{"formula": "α-Si3N4", "sg": "P31c", "xc": "PET-OMAD-S+D3(BJ) (machine-learned potential)", "volume [Å³/atom]": 10.4, "observed": "volume 10.49 Å³/atom (diffraction)"}
{"formula": "ZrNbNO3", "sg": "P2_1", "xc": "GW (G0W0 from PBEsol)", "computed smallest direct gap [eV]": 3.765}
{"formula": "Si3Sb4", "sg": "Fd-3m", "xc": "MACE-MPA-0 (machine-learned potential)", "remark": "without LO-TO splitting", "highest zone-center phonon [cm-1]": 286}
{"formula": "Fe-Co-Ni compound Fe3Co2Ni7", "sg": "P-4m2", "xc": "DFT (PBEsol)", "magnetic moment [μB/atom]": 1.32}
{"formula": "KPb2PF2", "sg": "P-6m2", "case": "at 2 GPa", "xc": "LDA (VWN)", "computed smallest direct gap [eV]": 1.037}
{"formula": "Hf6CN3", "sg": "Pm", "case": "-0.75% biaxial strain in the (100) plane", "xc": "r2SCAN meta-GGA", "remark": "doubtful", "energy relative to the unstrained cell [meV/atom]": 2.677}
{"formula": "MoNbS4 (molybdenum niobium sulfide)", "sg": "Cmmm", "xc": "DFT (PBEsol)", "volume [Å³/atom]": 18.8}
{"formula": "Cu2Nb3S6Te", "sg": "Amm2", "xc": "DFT (PBEsol)", "formation energy [eV/atom]": -0.86}
{"formula": "SrLaAuSi3 (strontium lanthanum gold silicide)", "sg": "Amm2", "xc": "PET-MAD-S 1.6 (machine-learned potential)", "shear modulus (Hill average) [GPa]": 38.35, "Young's modulus (Hill average) [GPa]": 97.31, "Poisson's ratio (Hill average)": 0.269, "longitudinal speed of sound in a polycrystal [km/s]": 4.453, "transverse speed of sound in a polycrystal [km/s]": 2.505, "elastic Debye temperature [K]": 291.8}
{"formula": "Ti-Cu-Al compound TiCuAl2", "sg": "R3m", "xc": "DFT (PBE)", "density of states within about 0.2 eV of the Fermi level [states/eV per atom]": 0.605, "Drude plasma energy (mean over directions) [eV]": 3.990, "Drude plasma energy (in the basal plane) [eV]": 4.589, "Drude plasma energy (along c) [eV]": 2.377, "resistivity times mean free path, ρλ (mean over directions) [10⁻¹⁶ Ω m²]": 15.11, "resistivity times mean free path, ρλ (in the basal plane) [10⁻¹⁶ Ω m²]": 12.17}
{"formula": "SnCl4 (tin chloride)", "sg": "C2/c", "xc": "optB88-vdW", "formation energy [eV/atom]": -1.04}
{"formula": "Sc6RhTe2 (scandium rhodium telluride)", "sg": "P-62m", "xc": "DFT-LDA", "density of states within about 0.2 eV of the Fermi level [states/eV per atom]": 1.137}
{"formula": "CoPtNi2Si4 (cobalt platinum nickel silicide)", "sg": "Pm", "xc": "WC", "density of states within about 0.2 eV of the Fermi level [states/eV per atom]": 0.267}
{"formula": "Ge2SnN4", "sg": "Cc", "xc": "DFT (PBEsol)", "remark": "doubtful", "mean electronic relative permittivity": 6.680, "long-wavelength refractive index (mean over directions)": 2.585}
{"formula": "Ni4AuCuSn2", "sg": "R-3m", "xc": "PW91", "volume [Å³/atom]": 14.3}
{"formula": "Mg4PbP2As2", "sg": "P4/mmm", "xc": "MACE-MPA-0 (machine-learned potential)", "lowest optical phonon at the zone centre (negative if imaginary) [cm⁻¹]": -75.52}